Simulation summary

B₂HfTi (space group P2₁/m), (001)-plane biaxial strain: +1%
functional: DFT-PBE
average DOS within approximately ±0.2 eV of the Fermi level: 0.520 states/eV per atom
total energy per atom referenced to zero strain: 2.863 meV atom⁻¹
mean in-plane stress (negative in compression): 4.244 GPa

Fe₃Ge (space group Pm3̄m)
functional: PET-OMat-S (machine-learned potential)
heat of formation: -0.10 eV per atom

CuAu-ordered AlAs₂Ga (space group P4̄m2)
functional: DFT-PBEsol
cell volume per atom: 22.8 Å³ per atom

AsP, sheet
functional: DFT-PBE
calculated minimum direct band gap: 0.731 eV

AlBaF₂O₃P (space group P6̄2c)
functional: PBE+D4
harmonic average of the effective mass of holes over crystal directions: 3.397 m_e

GaIn₂N₃ (space group Cmc2₁)
functional: DFT-PBEsol
calculated minimum direct band gap: 0.301 eV

Bi₂Cd₂Te₅ (space group P3̄m1)
functional: rev-vdW-DF2
calculated VBM–CBM gap: 0.00 eV

CoAg (space group P-6m2)
functional: DFT-PBE
density ρ: 9.471 g/cm³
mean nearest-neighbour distance: 2.714 Å
cell parameter a: 2.714 Å
cell length c: 4.584 Å
mean bond length between the Ag site and its 12 nearest neighbours: 2.745 Å

Ba₂O₆PbRu (space group P4/mmm)
functional: MACE-MPA-0 (machine-learned potential)
elastic modulus C44: 55.09 GPa
Poisson's ratio (Voigt–Reuss–Hill average): 0.260
longitudinal sound velocity vl (polycrystalline): 4.878 km/s
transverse elastic wave velocity in the polycrystal: 2.776 km/s
Debye temperature (elastic): 370.9 K

Cl₈TiZr (space group P2), under biaxial strain of +1.5% in the (001) plane, other dimensions fixed
functional: DFT (LDA)
calculated VBM–CBM gap: 2.33 eV

Mg2AgZn (space group Fm-3m), at 8 GPa
functional: DFT-PBEsol
remark: without LO-TO splitting
highest phonon wavenumber at q = 0 (without LO–TO splitting): 284 cm-1

Ni (space group Fm-3m)
functional: DFT-PBE
magnetic moment per atom: 0.64 μB per atom
experiment: saturation moment per atom = 0.6 μB (bulk)

InO₆ScZn₃ (space group R3m)
functional: DFT-PBEsol
electron effective mass: 0.26 m_e

O₄SiSn (space group Cmmm), (100)-plane biaxial strain: -0.8%
functional: DFT (LDA)
static k value: 11.9

wurtzite gallium bismuthide
functional: DFT-PBE
calculated VBM–CBM gap: 0.00 eV

Al₂Ca₄NbO₁₂Ta (space group I4/mmm)
functional: HSE06@PBE
calculated VBM–CBM gap: 3.31 eV

chalcopyrite magnesium silicon nitride (space group I4̄2d), [001] axis strained uniaxially by +1.6%
functional: vdW-DF-cx
remark: doubtful: it includes the strain energy of another functional's geometry
total energy per atom referenced to zero strain: 1.615 meV atom⁻¹

Cl₂NbP₂Sc (space group Pm)
functional: PBE+D3(BJ)
remark: doubtful
polycrystalline shear modulus in the Voigt-Reuss-Hill approximation: 43.10 GPa
E_Hill: 110.2 GPa
Poisson's ratio (Voigt–Reuss–Hill average): 0.278

NbO₈Si₂Zr (space group I4̄m2)
functional: AM05
calculated VBM–CBM gap: 0.00 eV

CrMoO6, sheet
functional: DFT (r2SCAN)
remark: doubtful
ionisation energy: 8.72 eV

Ni₂Pd (space group P3̄m1)
functional: DFT-PBEsol
remark: without LO-TO splitting
highest phonon wavenumber at q = 0 (without LO–TO splitting): 274 cm-1

AlV (space group P6̄m2), (0001)-plane biaxial strain: -0.75%
functional: DFT (LDA)
cell volume per atom: 13.5 Å³ per atom

C₃Hf₂NTi₂ (space group R3m), at a pressure of 12 GPa
functional: optB88-vdW
average DOS within approximately ±0.2 eV of the Fermi level: 0.174 states/eV per atom

Al₂Cu₃O₆Sc (space group C2/m)
functional: DFT-PBEsol
cell volume per atom: 10.7 Å³ per atom

N₄PbSi₂ (space group Pm), at a pressure of 10 GPa
functional: GFN1-xTB (tight binding)
electron effective mass: 1.03 m_e

delta′-Al₃Li, sheared by +6.75% between the [001] and [110] axes
functional: r2SCAN+D3(BJ)-ATM
average DOS within approximately ±0.2 eV of the Fermi level: 0.296 states/eV per atom
total energy per atom referenced to zero strain: 12.31 meV atom⁻¹
shearing stress (τ): 3.504 GPa

thallium arsenic selenide (space group R3m), (101̄0)-plane biaxial strain: +1%
functional: PET-MAD-S 1.6 (machine-learned potential)
cell volume per atom: 30.7 Å³ per atom
experiment: unstrained Tl3AsSe3 (R3m): volume = 28.50 Å³/atom (diffraction)

GeScSb3S7 (space group P3m1), -3% uniaxial strain along [0001]
functional: rVV10
cell parameter a: 3.930 Å
cell length c: 20.91 Å
density ρ: 4.199 g/cm³
mean nearest-neighbour distance: 2.682 Å
minimum first-shell distance around S: 2.536 Å
maximum first-shell bond length around sulfur: 2.973 Å

Co₆Ge₆Ti (space group P6/mmm), (0001)-plane biaxial strain: -4.5%
functional: DFT (r2SCAN)
average DOS within approximately ±0.4 eV of the Fermi level: 0.691 states/eV per atom

Ag₂MgSiTe₄ (space group I4̄)
functional: DFT-PBEsol
heat of formation: -0.22 eV per atom

AlN₆Sc₄Y (space group Cm)
functional: rSCAN
harmonic average of the effective mass of holes over crystal directions: 0.368 m_e

LaO₉Ta₃ (space group C2/m), [010] axis strained uniaxially by +1%
functional: SevenNet-0 (machine-learned potential)
cell volume per atom: 14.5 Å³ per atom
experiment: unstrained LaO9Ta3 (Pnma): volume = 12.11 Å³/atom (diffraction)